{"compound": "BaYFe2O5", "space_group": "P4/mmm", "method": "DFT-PBEsol", "remark": "not the ground state", "atomic volume [Å³/atom]": 12, "experimental value": "volume = 12.94 Å³/atom (diffraction)"}
{"compound": "MnPt2Al", "space_group": "Cmmm", "system": "+2% biaxial strain in the (010) plane", "method": "DFT-PBEsol", "remark": "not the ground state", "largest Pt–ligand distance in the first coordination shell [Å]": 2.900, "lattice strain perpendicular to the (010) planes [%]": -2.390}
{"compound": "Cd2LaRh", "space_group": "Cmcm", "method": "DFT-PBEsol", "atomic volume [Å³/atom]": 22}
{"compound": "tetragonal WCu2MgN4", "space_group": "I-42m", "system": "+3% uniaxial strain along [100]", "method": "DFT-r2SCAN", "cell parameter along the c axis [Å]": 8.782, "density ρ [g/cm3]": 6.746, "mean nearest-neighbour distance [Å]": 1.934, "min. N–1NN distance [Å]": 1.881, "largest N–ligand distance in the first coordination shell [Å]": 2.076, "mean strain normal to the load axis [%]": -1.249}
{"compound": "monoclinic GaScY6N8", "space_group": "P2/m", "method": "DFT-HSE06", "computed E_g^dir [eV]": 1.316, "median of the optical transition energies [eV]": 6.680}
{"compound": "Rb2K2HgP2", "space_group": "R-3m", "method": "BEEF-vdW", "atomic volume [Å³/atom]": 40}
{"compound": "hexagonal Sn5Ba", "space_group": "P6/mmm", "method": "MACE-MPA-0 (machine-learned potential)", "remark": "without LO-TO splitting", "ω_max(Γ) [1/cm]": 125}
{"compound": "MgTaCo4Ga2", "space_group": "P4/mmm", "method": "MACE-MPA-0 (machine-learned potential)", "remark": "without LO-TO splitting", "ω_max(Γ) [1/cm]": 318}